r²SCAN gives tetragonal WV in P4/nmm, no. 129 a volume of 14.5 Å³ per atom.
r²SCAN+rVV10 gives TaO2Cl in Cmcm a volume of 15.8 Å³ per atom.
r²SCAN gives LaYV2O8 in I-4m2 a volume of 14.2 Å³ per atom.
r²SCAN+rVV10 gives BaEuHgTe3 in Cmcm a volume of 35.0 Å³ per atom.
r²SCAN+U+rVV10 gives tetragonal RuCuO4 in I41/a, no. 88 a volume of 11.4 Å³ per atom.
r²SCAN predicts that tetragonal IrNi12Ge3 in P4/mmm, no. 123 has a volume of 11.2 Å³ per atom.
r²SCAN predicts that tetragonal Cu3Pt12Mn in P4/mmm, no. 123 has a volume of 14.6 Å³ per atom.
r²SCAN+rVV10 gives trigonal Hg2CaCs3Br9 in P-3m1, no. 164 a volume of 34.9 Å³ per atom.
r²SCAN+rVV10 gives monoclinic Rb3Sb2Br9 in P21/c, no. 14 a volume of 35.4 Å³ per atom. In experiments on Rb3Sb2Br9 (P-3m1), the volume is 37.89 Å³/atom (diffraction).
r²SCAN gives monoclinic Ga2Ba3 in C2/c, no. 15 a volume of 36.9 Å³ per atom.
r²SCAN predicts that tetragonal W3Nb2Ta in P4/mmm, no. 123 has a volume of 16.8 Å³ per atom.
r²SCAN predicts that tetragonal Sn4In3AgSr2 in P-4m2, no. 115 has a volume of 29.5 Å³ per atom.
r²SCAN predicts that VNi15Sn4 in P4/mmm has a volume of 12.2 Å³ per atom.
r²SCAN gives hexagonal In2Ni3Mg in P6/mmm, no. 191 a volume of 16.7 Å³ per atom.
r²SCAN gives Pa2ScB6C3 in P6/mmm a volume of 10.7 Å³ per atom.
r²SCAN gives Li2PuPd2P2 in R-3m a volume of 16.0 Å³ per atom.
r²SCAN gives tetragonal Ce2SrPN5 in I4/mcm, no. 140 a volume of 13.4 Å³ per atom.
r²SCAN gives orthorhombic Rh4Mg4Ca3 in Immm, no. 71 a volume of 20.4 Å³ per atom.
r²SCAN gives orthorhombic Pt2Mg3Ge3 in Cmcm, no. 63 a volume of 17.8 Å³ per atom.
r²SCAN+U gives monoclinic CrAlLi2O4 in P2/m, no. 10 a volume of 8.4 Å³ per atom.
r²SCAN+rVV10 predicts that rhombohedral PrCe3Rb4S8 in R-3m, no. 166 has a volume of 29.6 Å³ per atom.
r²SCAN+U gives trigonal PuFeAcO6 in P312, no. 149 a volume of 15.1 Å³ per atom.
r²SCAN+rVV10 gives orthorhombic CuAsTe2 in Pnma, no. 62 a volume of 26.6 Å³ per atom.
r²SCAN predicts that MoFe3Ir12 in P4/mmm has a volume of 14.0 Å³ per atom.